Computed values

Formula, Space group, System, Method, Result, experimental value
aluminium antimonide (AlSb), P3m1, "(0001) biaxial strain, ε_∥ = +1%", DFT (PBE), a-axis length 4.438 Å; lattice parameter c 7.202 Å, -
Ru, -, "(111) film, about 13 Å thick, with Ni for the outermost Ru", DFT (PBEsol), electron work function 4.70 eV, -
Cd2Hg2SeTe3, R3m, "neutral Te on the Hg site (next to 3 Se and 1 Te), pure-element reservoirs, 32-atom supercell", DFT (PBE), energy of formation 1.45 eV, -
Ga2PAs (11-20), R3m, 9.7 Å thick layer, PET-OMat-S (machine-learned potential), γ_surf 0.62 J/m^2, -
skippenite (Bi2Se2Te), R-3m, -, PET-OMat-S+D3(BJ) (machine-learned potential), cell volume per atom 30.1 Å³ per atom, volume = 29.43 Å³/atom (diffraction)
WMoSi4, -, "(010) film, about 8 Å thick ({001} on the underlying tetragonal axes)", SCAN, electron work function 4.55 eV, -
MnTe, P63/mmc, "(11-20) surface, 8.1 Å film", DFT (PBEsol), total magnetic moment per atom 1.50 μB per atom, -
ZrTiSi4 (zirconium titanium silicide), Amm2, "neutral Si monovacancy (site 1 of 4), cell size N_atoms = 30", DFT (PBEsol), average displacement of first-nearest-neighbor atoms away from the defect site -0.059 Å; displacement d_max of the most displaced host atom 0.294 Å, -